First-principles data

Cu3AgCd2I8 (C2, monoclinic) by HSE06 hybrid DFT -> mh* (harmonic average over directions) 0.633 m₀, ΔH_mix relative to Ag2CdI4 (I-42m) and Cu2CdI4 (I-42m) 2.331 meV/atom
In2Ga2Al3Sb7 (P1, triclinic), As substituting for Sb (site 3 of 7), substitution level 1/14 by r2SCAN meta-GGA -> ΔE_sub -0.3 eV
VPtS2Se2 (C2/m, monoclinic) by HSE06+D3(BJ) -> magnetic moment 0.2 Bohr magnetons per atom
Ti2PtSiGe (Pmc21, orthorhombic) by r2SCAN meta-GGA -> N(E) within ~0.4 eV of EF 0.604 states/eV per atom, polycrystalline shear modulus in the Voigt-Reuss-Hill approximation 90.30 GPa, Young's modulus (Voigt–Reuss–Hill average) 230.0 GPa, ΔH_mix relative to Ti2PtSi2 (P4/mbm) and Ti2PtGe2 (P4/mbm) -0.872 meV/atom, Poisson's ratio (Voigt–Reuss–Hill average) 0.274, polycrystalline P-wave velocity 5.823 km s⁻¹
Nb4Cr4CN3 (Amm2, orthorhombic), neutral Cr-on-Nb antisite defect (next to 5 N), 24-site supercell by r2SCAN meta-GGA (remark: doubtful: the cells may be in different spin or electronic states, so their differences needn't come from the stated change) -> N(E) within ~0.4 eV of EF 0.368 states/eV per atom
Ba2AuSi (R3m, rhombohedral), neutral Si-on-Au antisite defect, 28-atom host supercell, chemical potentials taken from the elemental phases by DFT (PBEsol) -> formation enthalpy 0.5 eV
Sr3CaO4 (Pm-3m, cubic) by HSE06 hybrid DFT -> calculated largest eigenvalue gap in the neighborhood of the Fermi level 4.862 eV, calculated E_LUMO − E_HOMO 4.862 eV
beta-NaFeO2-type LiInS2, (100) surface plane, 6.9 Å thick film by HISS -> calculated direct band gap 3.365 eV [experiment: bulk LiInS2 (orthorhombic wurtzite-type (beta-NaFeO2 type), Pna21): band gap 3.72 eV (single crystal, 80 K, optical absorption edge)]
Zr3NbFe4P4 (Pm) by mBEEF -> formation energy per atom -0.9 eV atom⁻¹
Al2TaNbO8 (Cm, monoclinic), neutral Al vacancy (site 1 of 2), 36-site supercell by r2SCAN meta-GGA -> net μ_spin per cell 3 μ_B, maximum spin magnetic moment on a single atom 0.666 μ_B
AlB2-type VB2 (P6/mmm), Al substituting for V, 1 in 8 by HSE06 hybrid DFT (remark: doubtful: it includes the strain energy of another functional's geometry) -> ΔE_sub 2.8 eV
Nb2AlC MAX phase (P63/mmc, hexagonal), Br substituting for C, substitution level 1/8 by DFT (PBEsol) -> N(E) within ~0.4 eV of EF 0.398 states/eV per atom